DFT results

At the r²SCAN level, tetragonal CaCu2O2 [I4_1/amd, no. 141] shows an E_f of -1.54 eV per atom.
According to r²SCAN, a (001)-oriented monoclinic InAsTe3 surface [P2_1/m, no. 11] has a surface energy per unit area of 0.05 J/m².
According to vdW-DF-cx, GeSb2Se4 [R3m] has a cell volume per atom of 25.2 A^3/atom.
At the r²SCAN+rVV10 level, orthorhombic In2AlN3 [Cmc2_1, no. 36] shows a magnetic moment of 0.00 μB per atom.
According to r²SCAN+rVV10, monoclinic Pb15CrS48 [Cm, no. 8] has a theoretical energy gap of 0.35 eV.
According to r²SCAN+rVV10, orthorhombic K2Pd3Te4 [Fmmm, no. 69] has a theoretical min. direct gap of 0.48 eV.
According to r²SCAN, orthorhombic thorium monosilicide [Pnma, no. 62] has a shear modulus G of 38 GPa and a Young's modulus of elasticity of 101 GPa.
According to r²SCAN+rVV10, the (100) surface of SrMo2O5(SeO3)2 [P-1] has an ionization potential of 7.65 eV.
At the r²SCAN level, Al2WO6 [Pbcn] shows a compression modulus of 238 GPa.
According to HSE06, orthorhombic SrCu2GeSe4 [Ama2, no. 40] has a theoretical min. direct gap of 1.85 eV and a theoretical band gap with SOC of 1.70 eV.
At the r²SCAN, harmonic level, cubic Co4SnSb12 [Im-3, no. 204] shows a lowest zone-center optical phonon frequency from r2SCAN (imaginary modes shown as negative) of 34 cm-1, a highest q = 0 phonon frequency from the analytic part of the r2SCAN dynamical matrix of 251 cm-1, a r2SCAN minimum phonon frequency ω_min over cell-doubling modes (< 0 if imaginary) of -36 cm-1, a frequency of the most unstable phonon mode from r2SCAN (negative, or 0 if all modes are stable) of -36 cm-1 and a highest lattice vibrational frequency from the r2SCAN meta-GGA of 252 cm-1.
According to r²SCAN+rVV10, the (010) surface of Tl2Te3 [Cc] (remark: a learned potential puts a cut that couldn't be used 0.07 J/m² lower) has an electron affinity (semilocal DFT) of 4.05 eV and a semilocal ionisation potential IP = E_vac − E_V of 4.56 eV.
At the HSE06, as a correction to r²SCAN+rVV10 level, a (110)-oriented orthorhombic LiGe2N3 surface [Cmc2_1, no. 36] (remark: about 0.4 eV more on a face of like energy) shows an IP_HSE06 of 6.50 eV and an electron affinity χ of the lowest-energy surface calculated with HSE06 of 2.09 eV.
At the r²SCAN+rVV10 level, the neutral tellurium vacancy in orthorhombic Cd4Te3Se [Pmm2, no. 25] (in the tellurium-rich limit) shows a ΔE_f of 2.70 eV.
According to r²SCAN, monoclinic Tl2Cu2Hf3Se8 [C2/m, no. 12] has a cell volume per atom of 24.9 A^3/atom.
According to BEEF-vdW, on RPBE's structures, a (001)-oriented triclinic Ta6S surface [P-1, no. 2] has an energy of adsorption E_ad of hydrogen at the BEEF-vdW level of -1.00 eV.
At the r²SCAN level, BaRh3Ge2 [Imma] shows a cell volume per atom of 18.2 A^3/atom.
At the r²SCAN+U, scaled to measurement level, wurtsalt ZnZrN2 [P3m1] shows a r²SCAN+U emission energy E_em of Mn²⁺ of 1.88 eV.
According to r²SCAN+rVV10, a (10-10)-oriented hexagonal Sc2MgO surface [P6_3/mmc, no. 194] has an electron work function of 3.49 eV.
At the r²SCAN level, the (001) surface of Ni6SiS2 [I-4m2] (no spin) shows an electron work function of 4.39 eV.
According to r²SCAN, tetragonal Sc8PtIn23 [P4/mmm, no. 123] has a shear modulus G of 34 GPa and a Young's modulus of elasticity of 89 GPa.
At the HSE06 level, orthorhombic KPrCdTe3 [Cmcm, no. 63] (remark: 4f levels left out) shows a theoretical energy gap of 2.06 eV.
According to r²SCAN, a (010)-oriented monoclinic Sc5GeS5 surface [C2/m, no. 12] (remark: on (010), C next to Sc, O to Ge and Sc) has a ΔE‡_diss(CO2*, r²SCAN) of 1.55 eV, a r2SCAN CO2(g) dissociative chemisorption barrier of 0.49 eV, a r2SCAN dissociative adsorption energy of CO2 (adjacent fragments) of -0.05 eV and a r2SCAN saddle-point energy for CO2 dissociation of 0.49 eV.
According to r²SCAN, trigonal LiSc15C8 [P3m1, no. 156] has an E_f of -0.49 eV per atom.
At the r²SCANh level, Y3CoO6 [Cmc21] shows a magnetic moment of 0.40 μB per atom.
According to r²SCAN, ScCrB4 [Pbam] has a max. atomic moment of 1.43 μ_B, a saturation magnetisation μ_0M_s of 0.00 T, a magnitude of the spin polarization at the Fermi level of 0.00 % and an energy of the lowest non-ferromagnetic order relative to the ferromagnetic state of -167 meV per magnetic atom.
According to r²SCAN+rVV10, monoclinic KTlCO3 [C2/c, no. 15] has a cell volume per atom of 15.8 A^3/atom.
According to r²SCAN, tetragonal UPd2Si2 [I4/mmm, no. 139] has a max. atomic moment of 2.38 μ_B, a saturation magnetisation μ_0M_s of 0.00 T, a magnitude of the spin polarization at the Fermi level of 0.00 % and an energy of the lowest non-ferromagnetic order relative to the ferromagnetic state of -69 meV per magnetic atom. Experiment gives it an ordered moment of 1.96 μB (powder, for U, 4.2 K, neutron diffraction).
At the r²SCAN+U level, monoclinic K2CeMnO4 [P2/m, no. 10] shows a max. atomic moment of 4.29 μ_B, a saturation magnetisation μ_0M_s of 0.00 T and an energy of the lowest non-ferromagnetic order relative to the ferromagnetic state of -1 meV per magnetic atom.
At the r²SCAN level, the (104) surface of Ag6HgIn [Amm2] shows a surface energy per unit area of 0.82 J/m².
At the r²SCAN level, monoclinic BaSrSiS4 [P2_1/c, no. 14] shows a shear modulus G of 19 GPa and a Young's modulus of elasticity of 48 GPa.
According to r²SCAN, the (010) surface of ZnAl2GeN4 [Pmn21] (atoms: as cut) has a semilocal ionisation potential IP = E_vac − E_V of 6.40 eV and an electron affinity (semilocal DFT) of 2.83 eV.